54R-ZnS (space group R3m) | hybrid DFT (HSE06) | theoretical Eg^dir 3.38 eV | theoretical Eg^SOC 3.36 eV [experimental value: ZnS (zinc blende, F-43m): band gap = 3.7 eV; ZnS (zincblende, F-43m): band gap = 3.66 eV (300 K)]
Ag3CuRh2O6 (space group C2/m) | hybrid DFT (HSE06) | theoretical Eg^dir 1.20 eV
Fr2SnCl6 (space group Fm-3m) | hybrid DFT (HSE06) | theoretical Eg^dir 4.02 eV | theoretical Eg^SOC 4.00 eV | theoretical direct band gap with SOC 4.00 eV
PtSe (space group P4_2/mmc) | hybrid DFT (HSE06) | theoretical Eg^dir 1.26 eV | theoretical Eg^SOC 1.07 eV | theoretical direct band gap with SOC 1.19 eV
CsLaGe2O6 (space group C2/c) | hybrid DFT (HSE06) | theoretical Eg^dir 5.42 eV | theoretical Eg^SOC 5.41 eV
Fr2UI6 (space group Fm-3m) | hybrid DFT (HSE06) | theoretical Eg^dir 2.64 eV
Cs2KBr3 (space group P-3m1) | r2SCAN+rVV10 | theoretical Eg^dir 4.84 eV
K2TiOS2 (space group C2/c) | hybrid DFT (HSE06) | theoretical Eg^dir 2.60 eV | theoretical Eg^SOC 2.56 eV
Cs4SrH6 (space group R-3c) | hybrid DFT (HSE06) | theoretical Eg^dir 4.03 eV | theoretical Eg^SOC 3.99 eV
zircon-type ScPO4 (space group I4_1/amd) | hybrid DFT (HSE06) | theoretical Eg^dir 6.99 eV | theoretical Eg^SOC 6.70 eV [experimental value: optical gap = 7.5 eV (powder, exciton peak in VUV luminescence excitation spectrum)]
ErMoO4F (space group P2_1/c) | hybrid DFT (HSE06) (remark: 4f levels left out) | theoretical Eg^dir 5.37 eV
Y2MoSiO8 (space group I-4) | hybrid DFT (HSE06) | theoretical Eg^dir 3.86 eV | theoretical Eg^SOC 3.72 eV